Compound	Space group	Case	measured	Theory	Remark	Result
Pt2Mo-type MoNi2	Immm	-	-	PBEsol+DMFT	-	max. long-lived d moment (PM state) 0.094 Bohr magnetons; largest instantaneous d-electron local moment 1.775 Bohr magnetons; quasiparticle mass enhancement 1/Z 1.301
Be$_{4}$Na$_{4}$As$_{3}$P	I4mm	-	-	DFT-r2SCAN	-	hole eff. mass (directional harmonic avg.) 0.327 m0; highest Gamma-point phonon wavenumber of the calculated cell 559.2 cm^-1; mixing energy relative to NaBeP and NaBeAs in the P4/nmm structure 1.549 meV per atom
AuCuRb$_{2}$C$_{4}$	Pmmm	at a pressure of 1.5 GPa	-	MACE-MPA-0 (machine-learned potential)	-	wavenumber of the lowest-lying optical phonon at the Brillouin zone centre (negative if imaginary) 32.26 cm^-1
Mg$_{2}$CaSb$_{2}$	P$\bar{3}$m1	biaxial ε$_{∥}$ = +1%, (0001) plane	-	GLLB-SC	-	calculated direct band gap 2.206 eV
SmKSe$_{2}$	R$\bar{3}$m	at a pressure of 1.5 GPa	-	DFT-HSE06	-	volume per atom 30 Å^3/atom
B2PSb	R3m	+4.5% biaxial strain in the (0001) plane	-	DFT-PBEsol	doubtful: two programs disagree under PBEsol	300 K lattice thermal conductivity (LTC) transverse to the c axis 72.79 W m-1 K-1
ordered Hf$_{0.75}$Zr$_{0.25}$N	Cmmm	-	-	DFT-r2SCAN	-	volume per atom 12 Å^3/atom
InAu$_{2}$Zr	Pmmm	-	-	LDA (VWN)	-	DOS near E$_{F}$ (about ±0.2 eV) 0.612 states/eV per atom
In4Al3As2Sb5	R3m	+1% uniaxial strain along [0001]	-	MACE-MPA-0 (machine-learned potential)	-	wavenumber of the lowest-lying optical phonon at the Brillouin zone centre (negative if imaginary) 21.83 cm^-1
La$_{2}$Cu$_{2}$GeSn	P$\bar{6}$m2	-	-	DFT-r2SCAN	-	elastic modulus C$_{44}$ 44.80 GPa; Poisson's ratio (Hill) 0.263; v$_{L}$ (polycrystal) 4.376 km/s; v$_{t}$ (polycrystal) 2.482 km/s; Debye temperature derived from elastic moduli 286.3 K
TlLaSe$_{2}$	R$\bar{3}$m	-	-	DFT-HSE06	-	ΔE$_{f}$ -1.6 eV/atom
2H-MoTe$_{2}$	-	biaxial ε$_{∥}$ = +1%, (0001) plane	unstrained MoTe2 (2H, P63/mmc): band gap = 0.88 eV (300 K, infrared measurement at ambient conditions)	DD-PBE0	-	calculated energy band gap 1.0 eV